{"compound": "triclinic V₄O₃F₉", "space_group": "P1, #1", "method": "r2SCAN+U", "Curie–Weiss temperature [K]": 260}
{"compound": "monoclinic YTi(PO₄)₂", "space_group": "C2, #5", "method": "r2SCAN+U", "Curie–Weiss temperature [K]": -0.38}
{"compound": "triclinic PbV(OH)₂F₃", "space_group": "P1̄, #2", "method": "r2SCAN+U+rVV10", "Curie–Weiss temperature [K]": -39}
{"compound": "cubic SrVO3", "space_group": "Pm-3m", "method": "DFT (r2SCAN)", "Curie–Weiss temperature [K]": 557}
{"compound": "tetragonal Zr₂FeCu", "space_group": "P4/mmm, #123", "method": "DFT (r2SCAN)", "remark": "With all its spins parallel, the crystal lies 6.4 meV per spin above this order in r2SCAN, which is far more than in the model. So its spins don't follow the model, and none of these values can be relied on", "Curie–Weiss temperature [K]": 976}
{"compound": "beta-LiFePO₄", "experiment": "LiFePO4 (Pnma): Curie-Weiss temperature -78 K (give or take 15, a mean over directions, from the magnetic susceptibility, on a single crystal)", "method": "r2SCAN+U", "Curie–Weiss temperature [K]": -23}
{"compound": "cubic Sr₂CrSbO₆", "method": "r2SCAN+U", "Curie–Weiss temperature [K]": -38}
{"compound": "triclinic Li₂FeSi₄O₁₀", "space_group": "P1̄, #2", "method": "r2SCAN+U", "Curie–Weiss temperature [K]": 6.8}
{"compound": "monoclinic Ag₃ZnF₇", "space_group": "Cm, #8", "method": "DFT (r2SCAN)", "Curie–Weiss temperature [K]": -72}
{"compound": "triclinic RhSnF₆", "space_group": "P1̄, #2", "method": "DFT (r2SCAN)", "Curie–Weiss temperature [K]": 0.86}
{"compound": "monoclinic BaCo₂Sn₂O₇", "space_group": "C2/m, #12", "method": "DFT (r2SCAN)", "Curie–Weiss temperature [K]": -117}
{"compound": "trigonal TlCrRuO₆", "space_group": "P312, #149", "method": "DFT (r2SCAN)", "Curie–Weiss temperature [K]": -230}